Simulation summary

rhombohedral ordered Sn0.1Ge0.1Si0.8 (space group R3m, no. 160)
functional: r2SCAN
a-axis length: 3.940 Å
lattice constant c: 48.42 Å
D_calc: 3.184 g/cc
average nearest-neighbor distance: 2.380 Å

orthorhombic CdAsP (space group I2_12_12_1, no. 24)
functional: r2SCAN
calculated bandgap: 0.82 eV

monoclinic Al4NP3 (space group Cm, no. 8)
functional: vdW-DF-cx
remark: doubtful: it includes the strain energy of another functional's geometry
E_f: -0.70 eV/atom

monoclinic intermetallic CsRbLiBi (space group P2_1/m, no. 11)
functional: PBEsol
average electron effective mass: 0.13 m_e

rhombohedral tantalum tungsten oxide (Ta3WO6) (space group R3, no. 146)
functional: HSE06
density of states N(E) averaged over approximately E_F ± 0.4 eV: 0.396 states/eV per atom

trigonal zinc oxide (ZnO) (space group P3m1, no. 156)
functional: PBEsol
lowest q = 0 optical phonon frequency ν_opt (minus sign if imaginary): 55.18 cm-1

PtAuSn4 (space group P4/mmm)
functional: HSE06
lowest q = 0 optical phonon frequency ν_opt (minus sign if imaginary): 43.15 cm-1

Hf4Nb3 (space group I4/mmm)
functional: HSE06
density of states N(E) averaged over approximately E_F ± 0.2 eV: 1.209 states/eV per atom

ZrIrCoAl (space group F-43m), -1.2% biaxial strain in the (001) plane
functional: HSE06
net spin moment: 0.25 Bohr magnetons per atom

orthorhombic Al2Ga2Sb3P (space group Cmm2, no. 35)
functional: HSE06
direction-averaged hole mass m_h (harmonic mean): 0.168 m_e
energy relative to the composition-weighted average of Ga4Sb3P and Al4Sb3P in their P-43m forms: 2.826 meV atom⁻¹

cubic intermetallic ZrSn6 (space group Fm-3m, no. 225)
functional: AM05
calculated bandgap: 0.00 eV

CsNaCdO2 (space group C2/m)
functional: LDA
average volume per atom: 18.0 Å^3/atom

LaAgMo2O8 (space group I-4), +1.5% biaxial strain in the (001) plane
functional: r2SCAN
a-axis length: 5.452 Å
lattice constant c: 11.42 Å
D_calc: 5.543 g/cc
average nearest-neighbor distance: 1.899 Å
shortest O–X distance (X in the first shell): 1.777 Å
maximum first-shell bond length around oxygen: 1.780 Å

trigonal intermetallic Fe7Al2 (space group P-3m1, no. 164), 9 GPa
functional: r2SCAN
lowest q = 0 optical phonon frequency ν_opt (minus sign if imaginary): 135.7 cm-1

cinnabar (HgS), +2% equibiaxial strain in (0001)
functional: HSE06+D3(BJ)
calculated bandgap: 2.25 eV
observed: unstrained HgS (P3221): band gap = 2.0 eV

Mg3Zn3SeTe5 (space group P3m1)
functional: r2SCAN+SOC
calculated lowest direct band-gap energy E_dir: 0.899 eV

tetragonal silver copper iodide (AgCu2I4) (space group P-42m, no. 111), -2.4% equibiaxial strain in (001)
functional: r2SCAN
energy relative to the unstrained structure: 3.320 meV atom⁻¹
average in-plane normal stress (+ tensile, − compressive): -0.674 GPa

trigonal intermetallic Rh3PtGa2 (space group P-3m1, no. 164), at the lattice parameters of Rh3NiGa2
functional: r2SCAN
density of states N(E) averaged over approximately E_F ± 0.2 eV: 0.471 states/eV per atom

orthorhombic yttrium lutetium aluminum oxide (Y3Lu3Al2O2) (space group Fmmm, no. 69)
functional: PBEsol
E_f: -1.40 eV/atom

ZrTi2PtO (space group I4/mcm)
functional: LDA
density of states N(E) averaged over approximately E_F ± 0.2 eV: 0.779 states/eV per atom

orthorhombic intermetallic Ti3CoIr2Al6 (space group Cmmm, no. 65), 15 GPa
functional: PET-OMAD-S (machine-learned potential)
average volume per atom: 13.2 Å^3/atom

orthorhombic magnesium nickel thorium nitride (MgNiTh2N4) (space group Pmm2, no. 25), shear strain of +3% between the [001] and [100] directions
functional: PET-MAD-S 1.6 (machine-learned potential)
energy relative to the unstrained structure: 1.561 meV atom⁻¹
shear stress σ_s: 1.073 GPa

gamma-InSe (space group R3m, no. 160), 4 GPa
functional: r2SCAN+rVV10
calculated lowest direct band-gap energy E_dir: 0.944 eV
observed: InSe (rhombohedral, R3m) at ambient pressure: smallest direct gap = 1.35 eV

CsHF (space group C2/m), +1.5% uniaxial strain along [100], other dimensions held
functional: LDA
remark: doubtful: it relaxed to a cell whose proportions differ from the given one's by over 8%
energy relative to the unstrained structure: 0.877 meV atom⁻¹
stress along the uniaxial loading direction (positive for tension): 0.870 GPa